First-principles data

formula & symmetry & system & theory & result & measured \\
\hline
Ti2Co2Au2Al & I4/mmm & - & r2SCAN meta-GGA & mass density 10.38 g/cm³; energy relative to the most stable decomposition products 141 meV/atom; atomization energy per atom 4.59 eV/atom; N(E_F) 0.51 per eV per atom & - \\
GeMoO5 & P4/n & - & HSE06 hybrid DFT & computed lowest direct bandgap 4.22 eV; computed SOC-corrected band gap 3.92 eV & - \\
Li2GaRhTi2O8 & P212121 & - & r2SCAN+U & formation enthalpy -2.5 eV/atom & - \\
Sb9Te & R-3m & (0001) surface & r2SCAN+rVV10 & vacuum work function 5.3 eV & - \\
bismuth orthoarsenate & I41/amd & - & r2SCAN+rVV10 & mass density 6.83 g/cm³; energy relative to the most stable decomposition products 35 meV/atom; atomization energy per atom 4.30 eV/atom & BiAsO4 (rooseveltite, P21/c): density = 7.01 g/cm³ \\
K3GaWN4 & Pnna & - & HSE06 hybrid DFT & computed E_gap 3.0 eV & - \\
Pd2Te7 & R-3 & - & r2SCAN+rVV10 & net magnetization 0.0 μB per atom & - \\
Ta4CN3 & Fmm2 & (102) surface & r2SCAN meta-GGA & surface formation energy 3.1 J m-2 & - \\
Cu4NiAl3S8 & P-4 & - & r2SCAN meta-GGA & formation enthalpy -0.8 eV/atom & - \\
WMo2B3 & Cmcm & - & r2SCAN meta-GGA & computed E_gap 0.0 eV & - \\
LiAcMg7Zn15N16 & P3m1 & - & r2SCANh & mass density 5.89 g/cm³; energy relative to the most stable decomposition products 70 meV/atom & - \\
barium disulfide & C2/c & - & r2SCAN meta-GGA & mass density 3.74 g/cm³; energy relative to the most stable decomposition products -8 meV/atom; atomization energy per atom 4.32 eV/atom & density = 3.84 g/cm³ (YbS2 type, single crystal, X-ray density, X-ray diffraction) \\
RbSeS & P-1 & - & r2SCAN+rVV10 & mass density 3.41 g/cm³; energy relative to the most stable decomposition products 41 meV/atom; atomization energy per atom 2.99 eV/atom & - \\
MgNiAl6V6O24(AsO4)2 & R3 & - & r2SCAN+rVV10 & bulk modulus K 66 GPa & - \\
Lu16Pt7Ge8 & Pm & - & r2SCAN meta-GGA & V/N 22 Å3/atom & - \\
Sc2Co3Al9 & C2/c & (30-1) surface, no spin & r2SCAN meta-GGA & vacuum work function 4.4 eV & - \\
Co2NiPt3 & P-3m1 & - & r2SCAN meta-GGA & computed E_gap 0.0 eV & - \\
Ti6Ni17Ge4Si3 & I4mm & - & DFT (PBEsol) & mass density 7.74 g/cm³; energy relative to the most stable decomposition products 7 meV/atom; N(E_F) 0.60 per eV per atom & - \\
CaTe & P63/mmc & - & rev-vdW-DF2 & V/N 32 Å3/atom & CaTe (Fm-3m): volume = 31.93 Å³/atom (diffraction) \\
CaPd2Ga2 & P4/nmm & (101)-oriented surface & r2SCAN meta-GGA & surface formation energy 1.2 J m-2 & - \\
Zr3Os2Hg2 & P4/mmm & - & r2SCAN meta-GGA & mass density 12.83 g/cm³; energy relative to the most stable decomposition products 33 meV/atom; atomization energy per atom 5.26 eV/atom; N(E_F) 0.52 per eV per atom & - \\
PdPt2Au2 & C2/m & (001) surface, slab: large & r2SCAN meta-GGA & meta-GGA (r2SCAN) adsorption energy for *O 2.60 eV; r²SCAN adsorption energy of OOH 4.27 eV; r²SCAN adsorption energy difference ΔE_O − ΔE_OOH -1.67 eV & - \\
eta-TiNi3 & P63/mmc & - & r2SCAN meta-GGA & mass density 8.17 g/cm³; energy relative to the most stable decomposition products -98 meV/atom; atomization energy per atom 5.13 eV/atom; N(E_F) 0.17 per eV per atom & - \\
RuPt & R-3m & (0001)-oriented surface, sites: 2 & the study of adsorption in the RPA (on RPBE's orbitals and structures) & RPA site energy difference for adsorbed H (atop minus most favorable other site) 0.09 eV; RPA energy of atop CO relative to its most stable non-atop site -0.21 eV & - \\